Calculated properties

r2SCAN gives TiSeS (P-4m2) a volume of 21 Å³ per atom.
MACE-MPA-0 (machine-learned potential) gives Pd5Sn (C2/m) a lowest optical phonon at the zone centre (negative if imaginary) of 71.13 cm⁻¹.
r2SCAN predicts that RhCo intermetallic (R-3m) has a net magnetic moment of 1.4 μB per atom.
PET-MAD-S 1.6 (machine-learned potential) predicts that SrPtSn2 intermetallic (Cmcm) (remark: without LO-TO splitting) has a highest zone-center phonon frequency of 191 cm⁻¹.
evGW@r²SCAN predicts that Li9BiSb2 (Immm) (+1.5% biaxial strain in the (001) plane, other dimensions held) (remark: doubtful: the k-mesh, or the interpolation on it, may be too coarse) has a calculated band gap of 1.1 eV.
PBEsol gives CaSiP2O8 (C2/c) a mean electron effective mass of 0.51 electron masses.
CAM-B3LYP gives CoPO (P213) a calculated smallest direct gap of 6.369 eV.
r2SCAN predicts that Y2AuPt3 intermetallic (P4mm) (keeping the Y2AuAg3 lattice) (remark: doubtful) has a density of states within about 0.2 eV of the Fermi level of 0.412 states/eV per atom.
rev-vdW-DF2 gives the zirconium tin sulfide ZrSn3S8 (P3m1) a mean electron effective mass of 0.48 electron masses.
PBEsol gives MgCd4Se2Te3 (R3m) a formation energy of -0.5 eV per atom.
r2SCAN predicts that BaCu3O4 (Pm-3n) has a volume of 13 Å³ per atom. Measurements on BaCu3O4 (Cmmm) find a volume of 14.97 Å³/atom (diffraction).
AM05 predicts that Sc2V3Rh intermetallic (R-3m) has a volume of 16 Å³ per atom.